zinc(II) sulfide in P4₂/mnm by G0W0 with spin-orbit coupling => calculated band gap 3.82 eV; vs measured: ZnS (zincblende, F-43m): band gap = 3.8 eV (direct)
Zr3TiSn4O12 in R3m by hybrid DFT (HSE06) => calculated band gap 3.50 eV
PtGa₂Te₄ in P3̄m1 by HSE06+D3 => calculated band gap 0.00 eV
NaLaO2 in I41/amd by r2SCAN+rVV10 => calculated band gap 3.77 eV
mercury dichloride in P4₂/mnm by hybrid DFT (HSE06) => calculated band gap 3.50 eV; vs measured: HgCl2 (Pnma): band gap = 4.4 eV
MgAlIrS₄ in Imma by hybrid DFT (HSE06) => calculated band gap 2.46 eV
lead hafnium oxide in R3c by G0W0 with spin-orbit coupling => calculated band gap 4.23 eV; vs measured: PbHfO3 (perovskite, Pbam): band gap = 3.4 eV (optical measurement)
NdCrS₃ in Pnma by hybrid DFT (HSE06) (remark: 4f levels left out) => calculated band gap 1.02 eV
TaNb₂TeIBr₃Cl₃ in Cm by DD-r2SCANH with spin-orbit coupling => calculated band gap 1.79 eV
Ba₂GaAl₃S₈ in Pm by hybrid DFT (HSE06) => calculated band gap 4.54 eV
SiTe₄ in P4̄ by hybrid DFT (HSE06) => calculated band gap 0.40 eV
W₂CuAl₅ in P4̄m2 by DFT (r2SCAN) => calculated band gap 0.00 eV